First-principles data

HSE06 run on SrO2 (strontium dioxide) in C2/c finished: cell volume per atom = 15.2 Å³/atom [experiment: SrO2 (I4/mmm): volume 13.76 Å³/atom (diffraction)]
EAM (force field) run on AgNi in P4/mmm finished: cell volume per atom = 14.5 Å³/atom
PET-OMAD-S (machine-learned potential) run on InB3N4 in Amm2, +0.75% biaxial strain parallel to (010) finished: cell volume per atom = 9.8 Å³/atom
PBEsol run on ordered Nb3Al0.5Ga0.5 in Pm-3 finished: cell volume per atom = 16.9 Å³/atom
PBEsol run on AuCu2Li in I-4m2, +2.4% biaxial strain parallel to (110) finished: cell volume per atom = 13.6 Å³/atom
HSE06+D3(BJ) run on VSn4Te10 in P-3m1, [11-20] axis strained uniaxially by -2% finished: cell volume per atom = 28.2 Å³/atom
PET-OMat-S (machine-learned potential) run on Mg2ScN in R-3m finished: cell volume per atom = 17.8 Å³/atom
LAK run on Sc3As2S in P-3m1 finished: cell volume per atom = 20.2 Å³/atom
HSE06 run on Cd5Hg2Se7 in R3m finished: cell volume per atom = 29.2 Å³/atom
rVV10 run on Mn3Sn in Fm-3m, -4.5% uniaxial strain along [001] (remark: not the ground state; doubtful) finished: cell volume per atom = 13.8 Å³/atom [experiment: unstrained Mn3Sn (P63/mmc): volume 15.77 Å³/atom (diffraction)]
PBEsol run on MgZn5S4Se2 in P3m1 finished: cell volume per atom = 20.8 Å³/atom
r²SCAN run on MoCo3Si5 in P3m1 finished: cell volume per atom = 13.1 Å³/atom
WC run on MnTiF6 (manganese fluorotitanate) in Fm-3m, -1.5% biaxial strain parallel to (111) finished: cell volume per atom = 15.4 Å³/atom
SevenNet-l3i5 (machine-learned potential) run on Ca2OF2 in P-3m1 finished: cell volume per atom = 14.0 Å³/atom
PBEsol run on Zr4GaSi in I422, pressurized to 1.5 GPa finished: cell volume per atom = 19.0 Å³/atom
HSE06+D3 run on S (elemental sulfur) in P3_221, [0001] axis strained uniaxially by +0.5% finished: cell volume per atom = 26.9 Å³/atom [experiment: unstrained S (Fddd): volume 25.52 Å³/atom (diffraction)]
LDA run on Y4Sc3 in I4/mmm finished: cell volume per atom = 26.3 Å³/atom
SevenNet-0 (machine-learned potential) run on CaIn in Pm-3m finished: cell volume per atom = 28.9 Å³/atom
PBEsol run on Y5ScPt3Pd3 in Imm2 finished: cell volume per atom = 20.1 Å³/atom
PBEsol run on SrRuO3 in P63mc, at 10 GPa finished: cell volume per atom = 12.0 Å³/atom [experiment: SrRuO3 (Pnma) at ambient pressure: volume 12.08 Å³/atom (diffraction)]
PBEsol run on Ca2ScBiO6 in R-3 finished: cell volume per atom = 13.2 Å³/atom
LDA run on Cd3SnTe4 in Pm-3m finished: cell volume per atom = 27.1 Å³/atom
PBEsol run on V2Ru in P-3m1 finished: cell volume per atom = 13.0 Å³/atom
PBEsol run on LaHfSbO6 in P312, -1% biaxial strain parallel to (11-20) finished: cell volume per atom = 14.1 Å³/atom
HSE06+D3(BJ) run on C10H6Br2AuI4N2 in P-1 finished: cell volume per atom = 17.7 Å³/atom
PBEsol run on Ga5Al2P3Sb4 in R3m, +2% biaxial strain parallel to (0001) finished: cell volume per atom = 25.7 Å³/atom
PBEsol run on face-centered cubic wolfram finished: cell volume per atom = 16.0 Å³/atom [experiment: W (Im-3m): volume 15.85 Å³/atom (298 K, diffraction)]
MACE-MPA-0 (machine-learned potential) run on V4O9 in Pnma, [010] axis strained uniaxially by +1% finished: cell volume per atom = 12.2 Å³/atom [experiment: unstrained V4O9 (Pnma): volume 11.76 Å³/atom (diffraction)]
r²SCAN run on Y3Ni2AuAl3 in P-62m finished: cell volume per atom = 19.0 Å³/atom
HSE06 run on Ba2NiAl in R3m finished: cell volume per atom = 37.5 Å³/atom
PBEsol run on MgHf4N5 in I4/m, [001] axis strained uniaxially by +0.75% finished: cell volume per atom = 11.2 Å³/atom
r²SCAN run on Fe3Ni in Pm-3n finished: cell volume per atom = 11.7 Å³/atom